Computed values

Within PBE, VMoS4 [C2/m] (remark: doubtful: it includes the strain energy of another functional's geometry) is found to have a formation energy from the elements of -0.81 eV atom⁻¹. Sn2C3 [R3m] was studied in PET-MAD-S 1.6 (machine-learned potential), where its formation energy from the elements equals 1.35 eV atom⁻¹. RuAsN [Pmn21] was studied in PBEsol, where its formation energy from the elements equals 0.00 eV atom⁻¹. Within PET-OMat-S (machine-learned potential), In2SbAs [P-4m2] is found to have a formation energy from the elements of -0.16 eV atom⁻¹. Pb2GeSe3 [P-3m1] was studied in LDA, where its formation energy from the elements equals -0.40 eV atom⁻¹. GeSiC2 [Amm2] was studied in LDA (remark: doubtful: it includes the strain energy of another functional's geometry), where its formation energy from the elements equals 0.63 eV atom⁻¹. Sc2O2Te [I4/mmm] was studied in PBEsol (remark: doubtful: it includes the strain energy of another functional's geometry), where its formation energy from the elements equals -2.82 eV atom⁻¹. Hf2SnSiO8 [I-4m2] was studied in PBE (remark: doubtful: it includes the strain energy of another functional's geometry), where its formation energy from the elements equals -2.74 eV atom⁻¹. LiTaO3 [P4/mbm] was studied in MACE-MPA-0+D3(BJ) (machine-learned potential), where its formation energy from the elements equals -2.82 eV atom⁻¹. In experiments on LiTaO3 (rhombohedral, R3c), the formation enthalpy is -1416 kJ/mol (powder, 298 K, oxide melt solution calorimetry with thermochemical cycle). TaTi2VO8 [Pmmm] was studied in r2SCAN, where its formation energy from the elements equals -3.09 eV atom⁻¹. Within r2SCAN+rVV10, Os2B3C [Pmn2_1] (remark: doubtful: it includes the strain energy of another functional's geometry) is found to have a formation energy from the elements of 0.20 eV atom⁻¹. Nb2CO [P3m1] was studied in PBE, where its formation energy from the elements equals -0.85 eV atom⁻¹. NbNi4 [I4/m] was studied in PBEsol, where its formation energy from the elements equals -0.23 eV atom⁻¹. Within WC, Co4SiGe [P-6m2] (remark: doubtful: it includes the strain energy of another functional's geometry) is found to have a formation energy from the elements of -0.28 eV atom⁻¹. Within PBE+SOC, TlIn3N4 [P3m1] (remark: doubtful: it includes the strain energy of another functional's geometry) is found to have a formation energy from the elements of 0.22 eV atom⁻¹. Within MACE-MPA-0 (machine-learned potential), ScBiIn2O6 [P-3m1] is found to have a formation energy from the elements of -2.03 eV atom⁻¹.